First-principles data

Compound, Space group, System, Theory, Remark, Result, lab value
(11-20) trigonal SnCuPdCo surface, P3m1, thickness t = 3.9 Å, r2SCAN, -, mean distance to the nearest neighbour 2.490 Å; distance between the film's outermost nuclei 2.682 Å; shortest distance between two atoms 2.427 Å, -
trigonal BiSb2Te3, P-3m1, "Vac_Te^0 center (next to 3 Bi and 3 Sb), supercell of 48 atoms", revPBE0, doubtful, computed widest gap near the Fermi level 0.470 eV; computed gap between filled and empty levels 0.470 eV, -
AlInCl6, -, "Se_Cl center in a sheet, 1 out of 24", TM, -, net spin moment of the cell 1 μB; largest spin moment on one atom 0.538 μB, -
orthorhombic Ni3Co3Si4, Pmm2, "Pd_Ni center (next to 2 Co, 3 Ni and 6 Si), 1 out of 12", MACE-MPA-0 (machine-learned potential), -, substitution energy 0.10 eV, -
(110) orthorhombic InAu2Mg3 surface, Pmc21, thickness t = 11.9 Å, PBEsol, -, computed band gap 0.00 eV, -
tetragonal La4As2SbP, P4/mmm, -, r2SCAN, -, energy of mixing from La2AsSb and La2AsP in the P4/mmm structure 26.44 meV/atom, -
HfSc5N4, -, "(100)-oriented film, slab thickness of about 13 Å, surface indexed in the ordered cell", r2SCAN, -, density of states within about 0.2 eV of the Fermi level 0.434 states/eV per atom, -
Pt4BiSb3As4, R3, -, LDA, -, volume 19.9 Å³ per atom, -
(100) rutile vanadium dioxide surface, P42/mnm, thickness t = 11.3 Å, r2SCAN, -, work function 5.98 eV, VO2 (P21/c): work function = 4.81 eV
Sc4ZnPt7, Imm2, middle pair, r2SCAN+SOC, -, density of states within about 0.4 eV of the Fermi level 0.299 states/eV per atom, -
Ti2Hf2MoC5, R-3m, "neutral C vacancy (next to 3 Hf and 3 Mo), 40-atom cell", r2SCAN, -, density of states within about 0.4 eV of the Fermi level 0.225 states/eV per atom, -
tetragonal aluminum antimonide (AlSb), P42/mnm, -, MACE-MPA-0 (machine-learned potential), -, volume 31.6 Å³ per atom, AlSb (F-43m): volume = 28.86 Å³/atom (diffraction)
(010) monoclinic AlGa3Ca2 surface, Cm, thickness t = 4.5 Å, HSE06, -, work function 3.78 eV, -
rhombohedral barium titanate, -, -, PBEsol, -, computed band gap 2.32 eV, BaTiO3 (P4mm): band gap = 3.2 eV (undoped)
Zr2ScN3, -, "(10-10)-oriented film, slab thickness ca. 11 Å, Miller indices {211} referred to the underlying cubic lattice", PBEsol, -, lattice constant a 3.200 Å; lattice constant b 7.829 Å; mean distance to the nearest neighbour 2.138 Å; height between the outermost atoms 9.853 Å, -
(001) tetragonal NiPt8 surface, I4/mmm, thickness t = 3.9 Å, PBEsol, -, surface energy 2.29 J/m², -
orthorhombic germanium dioxide (GeO2), Ama2, "Bi_Ge center, 1 out of 12", r2SCAN+rVV10, -, computed widest gap near the Fermi level 2.298 eV; computed gap between filled and empty levels 0.854 eV, undoped GeO2 (amorphous): optical gap = 5.63 eV
hexagonal SnCu2Sr, P63/mmc, -, r2SCAN, without LO-TO splitting, highest zone-center phonon frequency 205 cm⁻¹, -
Sr6IrRh, Amm2, "neutral Sr vacancy (site 2 of 4), 24-atom cell, from the pure elements", r2SCAN, -, formation energy 2.02 eV, -
orthorhombic NbCa5N4F2, Amm2, "Vac_Ca^0 center (4-fold site), supercell of 36 atoms", PBEsol, -, density of states within about 0.4 eV of the Fermi level 0.095 states/eV per atom, -
HfIrCuAl, F-43m, "Zr substituting for Hf, 1 in 8", r2SCAN, -, substitution energy 0.07 eV, -
monoclinic CrTe2I, C2/m, "Vac_Cr^0 center, supercell of 24 atoms", r2SCAN+rVV10, doubtful, net spin moment of the cell 12.02 μB; largest spin moment on one atom 3.315 μB, -
tetragonal In3La5, I4/mcm, -, SOGGA, -, computed band gap 0.00 eV, -
(010) monoclinic BiSn5Se6 surface, C2/m, thickness t = 6.2 Å, PBEsol, doubtful, work function 4.22 eV, -
(11-20) rhombohedral Al2In3PSb4 surface, R3m, thickness t = 6.6 Å, HSE06, doubtful: it includes the strain energy of another functional's geometry, surface energy 0.52 J/m², -
monoclinic Al3In5As8, Cm, "Zn_Al center (site 2 of 3), 1 out of 6", HSE06, doubtful: it includes the strain energy of another functional's geometry, substitution energy 1.37 eV, -
tetragonal In4SiCS2, I-42m, -, PBEsol, -, formation energy 0.03 eV per atom, -
(100) orthorhombic SnGa2AuSr surface, Imm2, thickness t = 4.4 Å, LDA, doubtful: it includes the strain energy of another functional's geometry, surface energy 0.98 J/m², -
(100) tetragonal SnNiRhLaAs surface, P4/nmm, thickness t = 6.4 Å, r2SCAN+rVV10, doubtful: the cell's symmetry or starting geometry may have kept it from a lower structure, surface energy 1.33 J/m², -
orthorhombic HfCuKS3, Cmcm, "Hf_Cu^0 center, relative to the pure elements, supercell of 36 atoms", HSE06, doubtful: it includes the strain energy of another functional's geometry, formation energy 1.16 eV, -
monoclinic GaInP2, Cm, -, vdW-DF-C09, doubtful: it includes the strain energy of another functional's geometry, formation energy -0.25 eV per atom, -
tetragonal AuNi2Sc, P4/mmm, "Vac_Au^0 center, supercell of 32 atoms", WC, doubtful, density of states within about 0.4 eV of the Fermi level 0.191 states/eV per atom, -